Computed values

Within r2SCAN, indium mononitride in P-6m2 (pressure: 3 GPa) is found to have a density of states within about 0.2 eV of the Fermi level of 0.070 states/eV per atom and an enthalpy relative to the wurtzite structure of 530.4 meV/atom.

Within LDA, KNa2Cl3 in Immm is found to have a formation energy of -2.1 eV/atom.

Within MACE-MPA-0 (machine-learned potential), PbS2O5 in P21/c (remark: doubtful: it relaxed to a cell whose proportions differ from the given one's by over 8%) is found to have a lowest optical phonon at the zone centre (negative if imaginary) of 29.43 cm⁻¹.

Within MACE-MPA-0 (machine-learned potential), CuIn2Te4 in I-4 is found to have a formation energy of -0.3 eV/atom.

rutile GeO2 in P42/mnm was studied in PET-MAD-S 1.6 (machine-learned potential) (remark: without LO-TO splitting), where its highest zone-center phonon frequency equals 841 cm-1. In experiments on it, the highest zone-centre phonon is 873 cm⁻¹ (rutile-type, 300 K, micro-Raman spectroscopy).

lithium manganese(II) phosphate in P-42c was studied in PBEsol, where its volume equals 12 Å³/atom. Measurements on LiMnPO4 (Pnma) find a volume of 10.81 Å³/atom (diffraction).

Ti3Ta3Al2C4 in P3m1 (-1% equibiaxial strain in (10-10)) was studied in MACE-MPA-0 (machine-learned potential), where its volume equals 13 Å³/atom.

Li16Nb2N8O in R-3 was studied in PBEsol, where its volume equals 10 Å³/atom.

HfTa2Nb2N5 in I4mm (+0.8% equibiaxial strain in (001)) was studied in MACE-MPA-0 (machine-learned potential), where its energy relative to the unstrained cell equals 2.493 meV/atom and its mean in-plane stress, positive in tension equals 4.393 GPa.

Within r2SCAN, gallium(III) phosphate in I-4 (uniaxial strain ∥ [110]: +1.2%) is found to have a lattice constant c of 7.394 Å, a density of 3.023 g/cm³, a mean distance to the nearest neighbour of 1.580 Å, a shortest distance from P to its first shell of neighbours of 1.531 Å, a longest distance from P to its first shell of neighbours of 1.531 Å and a mean transverse strain of -0.166 %. Measurements on unstrained GaPO4 (α-quartz homeotype, P3121) find a density of 3.57 g/cm³ (single crystal, 298 K).

Fe4Co3Ni in Cmmm was studied in PBE, where its density of states within about 0.2 eV of the Fermi level equals 0.997 states/eV per atom, its spin polarisation near the Fermi level equals -69.00 % and its largest spin moment on one atom equals 2.782 μB.

Within GW (G0W0@PBE), zinc blende boron monophosphide is found to have a calculated band gap of 1.9 eV. Experimentally, BP (F-43m) has a band gap of 2.0 eV (298 K).

YAlS3 in Pm-3m (at 2.5 GPa) was studied in LDA, where its volume equals 18 Å³/atom.

InAlO3 in R3m was studied in PBE+D3(BJ) (remark: doubtful: the cell is unstable against strain in DFT), where its elastic constant C11 equals 149.3 GPa, its elastic constant C12 equals 163.2 GPa, its elastic constant C13 equals 64.50 GPa, its elastic constant C33 equals 72.48 GPa and its elastic constant C44 equals -3.22 GPa.

ordered NbAs0.5P0.5 in Imm2 (-2.25% equibiaxial strain in (001)) was studied in PET-OMat-S (machine-learned potential), where its volume equals 17 Å³/atom.

Hf3Zr3Al2N2 in Amm2 (+3.6% equibiaxial strain in (100)) was studied in PBEsol, where its calculated band gap equals 0.0 eV.

NdNi2P4 in Fddd was studied in PBE, where its formation energy equals -0.7 eV/atom.

Within PBEsol, TaMo2N3 in P-6m2 is found to have a lattice constant a of 2.855 Å, a lattice constant c of 17.10 Å, a density of 11.41 g/cm³, a mean distance to the nearest neighbour of 2.172 Å, a shortest distance from N to its first shell of neighbours of 2.155 Å and a longest distance from N to its first shell of neighbours of 2.210 Å.

RhCo4Ag in P-6 was studied in revPBE (remark: doubtful: it includes the strain energy of another functional's geometry), where its formation energy equals 0.2 eV/atom.

Within PBE+D3(BJ), CdInS2Br in C2/m (on the lattice of CdBiS2Br) is found to have a calculated smallest direct gap of 1.020 eV.

Within MACE-MPA-0 (machine-learned potential), ordered AlP0.5Sb0.5 in R3m (pressure: 0.5 GPa) is found to have a lowest optical phonon at the zone centre (negative if imaginary) of 75.65 cm⁻¹.

MgAlCH in P4/mmm (uniaxial strain ∥ [110]: -1.5%) was studied in RPBE, where its volume equals 10 Å³/atom.

Within rigid-ion Morse (force field), Sr2ZrSnO6 in Amm2 (remark: doubtful) is found to have a volume of 14 Å³/atom.

Within PBEsol, ScInTiSiO7 in P1 is found to have a volume of 13 Å³/atom.

hcp Ru in P63/mmc (-2.4% biaxial strain in the (11-20) plane) was studied in MACE-MPA-0 (machine-learned potential), where its energy relative to the unstrained cell equals 39.26 meV/atom and its mean in-plane stress, positive in tension equals -19.33 GPa.

SnSiGe2 in P-4m2 (-1% uniaxial strain along [100]) was studied in PET-MAD-S 1.6 (machine-learned potential), where its lowest optical phonon at the zone centre (negative if imaginary) equals 74.44 cm⁻¹.

Sn3ZnO4 in Pmm2 (Pmm2 order with 45% unlike pairs) was studied in PBE+D3(BJ), where its volume equals 17 Å³/atom.

TaWS2Se2 in P-6m2 (+3% equibiaxial strain in (0001)) was studied in PBE, where its density of states within about 0.2 eV of the Fermi level equals 0.448 states/eV per atom.

Within HSE06@PBE, Hf2GeSiO8 in Pm is found to have a calculated smallest direct gap of 4.465 eV.

Within PBE, Ba2SnTiO6 in P4/mmm (pressure: 8 GPa) is found to have a lattice constant a of 5.699 Å, a lattice constant c of 4.051 Å, a density of 6.780 g/cm³, a mean distance to the nearest neighbour of 2.156 Å and a mean distance from the Sn site to its 6 nearest neighbours of 2.057 Å.

AgInSTe in P1 (P1 ordered phase, 58% dissimilar pairs) was studied in PBE, where its formation energy equals -0.3 eV/atom.

Within PBEsol, AuLi2AsSe4 in P-42m (remark: without LO-TO splitting) is found to have a highest zone-center phonon frequency of 359 cm-1.